Simulation summary

ZnScSe2 (P4/mmm, No. 123) / LDA / calculated band gap: 0.00 eV
AuSb2 (Pnnm, No. 58), same cell size and shape as PdSb2 / r2SCAN / calculated band gap: 0.00 eV [experiment: unstrained AuSb2 (Pa-3): band gap = 0 eV (a metal, no gap)]
chalcopyrite ZnSiN2, biaxial ε_∥ = +1%, (001) plane / r2SCAN / calculated band gap: 3.71 eV
Ca3W2As6 (I4/mmm, No. 139) / AM05 / calculated band gap: 0.00 eV
LiHg2AlSe4 (I-4, No. 82), biaxial ε_∥ = +1%, (110) plane / WC / calculated band gap: 0.85 eV
Pt3TeS5 (Cm, No. 8) / LAK (remark: doubtful: the gap is so narrow that the bands may be crossed or inverted) / calculated band gap: 0.11 eV
Zr2Ti2Se7S (Cm, No. 8) / HSE06+D3(BJ) / calculated band gap: 0.15 eV
ZrNbAlC (P63mc, No. 186) / PBEsol / calculated band gap: 0.00 eV
Cd2Hg3S3Se2 (Imm2, No. 44), biaxial ε_∥ = +1.2%, (001) plane / r2SCAN / calculated band gap: 0.20 eV
PbHg2ZnS4 (I-42m, No. 121), same cell size and shape as CdHg2ZnS4 / PBEsol / calculated band gap: 0.69 eV
FrRb2TaO4 (I-42m, No. 121), same cell size and shape as FrK2TaO4 / HISS / calculated band gap: 5.83 eV
SnS2 (R-3m, No. 166), uniaxially strained by +3% along [1-100] / HSE06+D3(BJ) / calculated band gap: 1.90 eV [experiment: unstrained SnS2 (P-3m1): band gap = 2.31 eV]